Computed values

When Ag$_2$HgGeSe$_2$Te$_2$ [P1, no. 1] is calculated with AK13 (remark: doubtful: the gap is so narrow that the bands may be crossed or inverted), the computed minimum direct band gap is 0.067 eV.
When YGaB2O6 [R-3] is calculated with TASK, the computed minimum direct band gap is 7.304 eV.
When Nb2Rh2AlSb [I-42d] (on the lattice of Nb2Rh2InSb) is calculated with rev-vdW-DF2, the computed minimum direct band gap is 0.159 eV.
We ran HSE06+D3 on Sc$_2$H$_2$FBr$_3$ [P3m1, no. 156] and found that its computed minimum direct band gap is 4.100 eV.
When In$_3$Al$_2$BP$_6$ [P3m1, no. 156] (at a pressure of 6 GPa) is calculated with r2SCAN0, the computed minimum direct band gap is 1.465 eV.
When Cs$_2$InBr$_5$ [P4/mmm, no. 123] is calculated with HSE06, the computed minimum direct band gap is 3.095 eV.
When SrSe$_2$ [Pnma, no. 62] is calculated with HSE06 (remark: doubtful: the k-mesh, or the interpolation on it, may be too coarse), the computed minimum direct band gap is 0.597 eV.
We ran r2SCAN+D3(BJ)-ATM on monoclinic UBa₂P₂O₁₀ [C2/m] and found that its computed minimum direct band gap is 2.541 eV.
When CuAg$_3$C$_4$N$_4$S$_4$ [P1, no. 1] is calculated with sX-LDA, the computed minimum direct band gap is 3.864 eV.
When Mg$_2$WMoN$_4$ [P$\bar{6}$m2, no. 187] is calculated with HSE06, the computed minimum direct band gap is 2.307 eV.
When GaBAs2 [R3m] is calculated with SCAN, the computed minimum direct band gap is 0.412 eV.
We ran HSE06+D3(BJ) on C$_6$H$_9$N$_3$S$_2$ [P2$_1$, no. 4] (ε$_{biax}$ = -3% in the (001) plane) (remark: doubtful: the cell isn't fully relaxed) and found that its computed minimum direct band gap is 2.654 eV, its hole effective mass m$_h$* harmonically averaged over directions is 2.199 m_e, its E(ε) − E(0) is 1.201 meV/atom and its mean in-plane stress σ$_∥$ (positive = tensile) is -0.631 GPa.
When Xe [Im-3m] (at 0.5 GPa) is calculated with HISS, the computed minimum direct band gap is 7.874 eV and the median photon energy of the optical transitions is 11.53 eV. Measurements on Xe (Fm-3m) at ambient pressure find a band gap of 9.3 eV (6 K, Wannier fit to the exciton series in reflectivity).
When ZrMo$_2$O$_8$ [P$\bar{3}$m1, no. 164] (+2% uniaxial deformation along [11$\bar{2}$0]) is calculated with DD-RSH-CAM (remark: doubtful: the cells may differ in a second way, such as a distortion that only some of them made, so their differences needn't come from the stated change), the computed minimum direct band gap is 5.540 eV.
We ran TASK on Sn2Cd2S3Se [Pmm2] and found that its computed minimum direct band gap is 1.435 eV.
We ran M06-2X on RbKCl2F12 [R-3] and found that its computed minimum direct band gap is 7.523 eV.
When AlAsSiS [P3m1, no. 156] (biaxially strained by +1% in the (0001) plane, cell otherwise fixed) is calculated with HSE06+D3, the computed minimum direct band gap is 2.660 eV, the hole effective mass m$_h$* harmonically averaged over directions is 0.552 m_e, the median photon energy of the optical transitions is 5.830 eV, the E(ε) − E(0) is 2.265 meV/atom and the mean in-plane stress σ$_∥$ (positive = tensile) is 1.543 GPa.
When Ba$_2$CdAs$_2$ [Ibam, no. 72] is calculated with PBEsol, the computed minimum direct band gap is 0.736 eV.
We ran HSE06 on Na$_2$NiO$_3$ [C2/m, no. 12] and found that its computed minimum direct band gap is 2.623 eV.
When C$_8$H$_8$N$_2$Se$_2$ [C2/c, no. 15] (at a pressure of 3 GPa) is calculated with evGW0@PBEsol, the computed minimum direct band gap is 2.442 eV.
We ran EV93 on La$_3$Li$_3$Bi$_4$ [I$\bar{4}$3d, no. 220] and found that its computed minimum direct band gap is 0.409 eV.
When C$_{10}$H$_{10}$Cl$_4$N$_2$Pt [C2/m, no. 12] (at a pressure of 1 GPa) is calculated with rVV10, the computed minimum direct band gap is 0.816 eV.
We ran PBEsol on Y$_4$Hf$_3$Zr$_3$O$_{18}$ [Cm, no. 8] and found that its computed minimum direct band gap is 2.858 eV.
We ran rVV10 on C$_6$H$_{12}$N$_2$Te$_4$ [P$\bar{1}$, no. 2] and found that its computed minimum direct band gap is 0.756 eV.
When Cu4Zn2SnGeSe8 [C2] (at 1.5 GPa) is calculated with TPSSh, the computed minimum direct band gap is 0.780 eV.
We ran rev-vdW-DF2 on triclinic NbS$_3$ (ε$_{biax}$ = +1.6% in the (001) plane) and found that its computed minimum direct band gap is 0.490 eV. In the lab, unstrained NbS3 (type II, P21/m) shows a band gap of 0.38 eV (Peierls (CDW) gap 2Δ, below the Peierls transition, resistivity).
We ran HSE06 on HfO2 [I41/amd] (on the lattice of AmO2) and found that its computed minimum direct band gap is 5.624 eV. In the lab, unstrained HfO2 (phase not stated) shows a smallest direct gap of 5.9 eV.
When C14H8ClNO2 [P212121] is calculated with HSE06+D3(BJ) (remark: doubtful: the cell isn't fully relaxed), the computed minimum direct band gap is 2.852 eV.
We ran HSE06@PBE on a nanosheet of HfSn$_2$S$_6$ (biaxial strain ε$_∥$ = +2.4%) and found that its computed minimum direct band gap is 2.286 eV.
When SrCaFeN$_2$ [C2/m, no. 12] (-2.25% uniaxial deformation along [100]) is calculated with HSE06, the computed minimum direct band gap is 2.200 eV, the highest spin moment of any atom is 3.221 Bohr magnetons, the E(ε) − E(0) is 1.132 meV/atom and the stress along the uniaxial loading direction (positive for tension) is -0.776 GPa.
We ran PBEsol on La$_2$Sn$_2$O$_7$ pyrochlore (-3% uniaxial deformation along [110]) and found that its computed minimum direct band gap is 2.861 eV. Experiment gives unstrained La2Sn2O7 (cubic, Fd-3m) an optical gap of 3.93 eV (hydrothermal powder, 13 nm crystallites, from absorption edge, UV-vis diffuse reflectance).
When CdZn2STe2 [C222] (+2% biaxial strain in the (001) plane, other dimensions held) is calculated with HSE06, the computed minimum direct band gap is 0.749 eV, the E(ε) − E(0) is 7.170 meV/atom and the mean in-plane stress σ$_∥$ (positive = tensile) is 2.209 GPa.